- MgZn4O5 in R-3m: HSE06 hybrid DFT calculated direct band gap 3.174 eV; vs experiment: Zn0.8Mg0.2O (alloy, Fm-3m): smallest direct gap 4.73 eV (film, abstract says band gap)
- rutile-type ZrO₂: GW (G₀W₀@PBE) calculated direct band gap 5.082 eV; vs experiment: ZrO2 (monoclinic, P21/c): smallest direct gap 5.3 eV (electron energy loss spectroscopy)
- HfSiC₂ in P3m1, #156: DFT (PBEsol) calculated direct band gap 0.648 eV
- Li2PtO2 in Immm: HSE06 hybrid DFT calculated direct band gap 3.664 eV
- TiO2 in Fd-3m, -1.6% uniaxial strain along [001]: GW (G₀W₀@PBE) calculated direct band gap 5.353 eV; vs experiment: unstrained TiO2 (anatase, I41/amd): smallest direct gap 3.5 eV
- Na2PtO2 in Immm, +2.4% biaxial strain in the (001) plane, other dimensions held: HSE06@PBE calculated direct band gap 3.327 eV
- HgO in P6₃mc, #186: B3LYP (remark: doubtful: the k-mesh, or the interpolation on it, may be too coarse) calculated direct band gap 0.473 eV
- AlInZn₃O₆ in R3m, #160, -3% biaxial strain in (0001), no Poisson relaxation: DFT (PBEsol) calculated direct band gap 1.364 eV
- 2H-CuScO₂, (0001) biaxial strain, ε = +0.8%: HSE06 hybrid DFT (remark: doubtful: the step to a band edge, which was taken from another method's bands, may not hold here) calculated direct band gap 3.881 eV; vs experiment: unstrained CuScO2 (3-layer polytype, R-3m): optical gap 3.88 eV (powder, UV-vis absorption spectra)
- ordered ZnS₀.₅Se₀.₅ in P3m1, #156, (0001) biaxial strain, ε = +2.4%: AM05 calculated direct band gap 1.468 eV
- Mg2CrMoO8 in Amm2, -2.25% uniaxial strain along [100]: DFT-LDA calculated direct band gap 2.590 eV
- GaAlSb2 in P-4m2: DFT (PBEsol) calculated direct band gap 0.547 eV